Computed values

HSE06 predicts that BaCsP (#129) has a K_0 of 16 GPa.
MACE-MPA-0 (machine-learned potential) gives CdZn2Ca3S3Se3 (#8) a V/N of 27.1 Å³ per atom.
WC gives Pb2Nb3Ti3 (#155) (lattice fixed to that of Ti3Nb3Pt2) a density of states N(E) averaged over approximately E_F ± 0.2 eV of 1.436 states/eV per atom.
PET-OMat-S (machine-learned potential) predicts that ordered TiPdGe0.5Si0.5 (#26) has a K_0 of 156 GPa.
PET-OMat-S (machine-learned potential) predicts that Fe4CoIn2 (R-3m) (+1.5% uniaxial strain along [0001]) has an energy difference ΔE with respect to the unstrained lattice of 1.650 meV per atom and a uniaxial stress σ (positive in tension) of 2.435 GPa.
MGGAC gives CSe2 (carbon diselenide) (#205) a theoretical direct gap E_g,dir of 2.997 eV.
LDA gives ZnAsP (#156) (remark: without LO-TO splitting) a highest-frequency Γ mode without LO–TO splitting of 285 cm-1.
r2SCAN+rVV10 gives PSiF7 (P-1) (remark: doubtful) a harmonic mean of the directional hole effective masses of 7.764 m₀.
r2SCAN gives TiNbGaC (P-6m2) a density of states N(E) averaged over approximately E_F ± 0.2 eV of 0.295 states/eV per atom, a shear modulus (VRH average) of 116.1 GPa, a VRH-averaged elastic modulus E of 284.7 GPa, a second-order elastic constant C11 of 325.5 GPa, a second-order elastic constant C12 of 100.1 GPa and a second-order elastic constant C13 of 105.3 GPa.
PBEsol+DMFT gives Ni2Se (Cmcm) (+2% uniaxial strain along [001]) a largest lasting magnetic moment of any d shell in the paramagnetic regime of 0.169 μ_B, a maximum equal-time d-shell moment of 1.039 μ_B and a quasiparticle mass enhancement 1/Z of 1.587.
WC gives Cu2CsP (#141) (under 2 GPa pressure) a V/N of 27.6 Å³ per atom.
PBEsol predicts that YCa3 (#65) (under 4 GPa pressure) has a density of states N(E) averaged over approximately E_F ± 0.2 eV of 1.624 states/eV per atom and a mean carrier speed at the Fermi energy of 1.542 10⁵ m/s.
HSE06 gives AlGaScN3 (#156) (under +3.6% shear between [0001] and [11-20]) a theoretical energy band gap of 2.45 eV.
rSCAN gives ordered Hf0.5Zr0.5 (#187) (ε_biax = +3% in the (0001) plane, all other strains zero) a theoretical energy band gap of 0.00 eV.
WC gives RuAu2O2F4 (C2/m) a theoretical energy band gap of 0.00 eV.
r2SCAN+D3(BJ) gives ordered In2S0.5Se0.5Te2 (#8) a calculated density of 6.126 g/cm³, an avg. NN distance r_NN of 2.748 angstrom, a unit-cell edge length a of 19.78 angstrom, a unit-cell edge length b of 4.093 angstrom, a lattice parameter c of 7.277 angstrom and a conventional unit cell angle β of 96.09 degrees.
AM05 predicts that ordered Ga0.8Al0.2As0.2P0.8 (#44) (under +6.75% shear between [100] and [010]) has a theoretical energy band gap of 1.11 eV.
PBEsol predicts that L12 SnNi3 (#221) ((001)-plane biaxial strain: +1%) has a V/N of 12.5 Å³ per atom. Experiment gives unstrained SnNi3 (Pm-3m) a volume of 13.03 Å³/atom (diffraction).
r2SCAN gives Ni2PtCoW2 (#99) a S-wave velocity of the polycrystalline material of 2.587 km s⁻¹ and a θ_D^el of 365.4 K.
PBEsol gives zircon-type ScPO4 (I41/amd) (+1.6% uniaxial strain along [100]) a V/N of 10.6 Å³ per atom. Experiment gives unstrained ScPO4 (I41/amd) a volume of 10.43 Å³/atom (diffraction).
HSE06 predicts that La6Co2Pd (P-31m) has a theoretical energy band gap of 0.00 eV.
HSE06+D3 gives C3ClN (#11) (under 1.5 GPa pressure) a unit-cell edge length a of 4.827 angstrom, a unit-cell edge length b of 5.845 angstrom, a lattice parameter c of 5.906 angstrom, a calculated density of 1.721 g/cm³, an avg. NN distance r_NN of 1.265 angstrom and a minimum first-shell coordination distance d_min of C of 1.159 angstrom.
PBEsol+SOC predicts that YNiGe (P63/mmc) (on the lattice of LaNiGe) has a density of states N(E) averaged over approximately E_F ± 0.2 eV of 0.964 states/eV per atom and a highest spin magnetic moment among all atomic sites of 0.000 μ_B.
PBEsol gives Zr4Ir4Si3Ge (Pm) (-4.5% uniaxial strain along [100]) a theoretical energy band gap of 0.00 eV.
PET-MAD-S 1.6+D3(BJ) (machine-learned potential) gives ZnSnSe2 (#156) a shear modulus (VRH average) of 14.03 GPa, a VRH-averaged elastic modulus E of 36.04 GPa, a second-order elastic constant C11 of 78.79 GPa, a second-order elastic constant C12 of 32.17 GPa, a second-order elastic constant C13 of 10.60 GPa and a second-order elastic constant C33 of 28.06 GPa.
PET-OMat-S (machine-learned potential) gives AlCu2RhSc4 (#166) a lowest zone-center optical phonon frequency (negative if imaginary) of 74.75 cm-1.
OFR2 predicts that AlCuAgPt (#47) has a V/N of 14.2 Å³ per atom.
r2SCAN predicts that ordered K0.5Rb0.5CdIrCl6 (#5) (under uniaxial strain of +1% in the [100] direction) (remark: doubtful) has a harmonic mean of the directional hole effective masses of 3.122 m₀.
AM05 gives WHfO5 (#12) (under uniaxial strain of +0.5% in the [001] direction) a theoretical direct gap E_g,dir of 2.007 eV.
PBEsol predicts that AlNa2H5 (#123) has a V/N of 12.0 Å³ per atom.
r2SCAN predicts that Cu3Ni4Co (#65) has a formation energy from the elements of 0.06 eV per atom.
MACE-MPA-0 (machine-learned potential) gives SnPd2SrP (#107) ((001)-plane biaxial strain: +2.4%) a V/N of 21.5 Å³ per atom.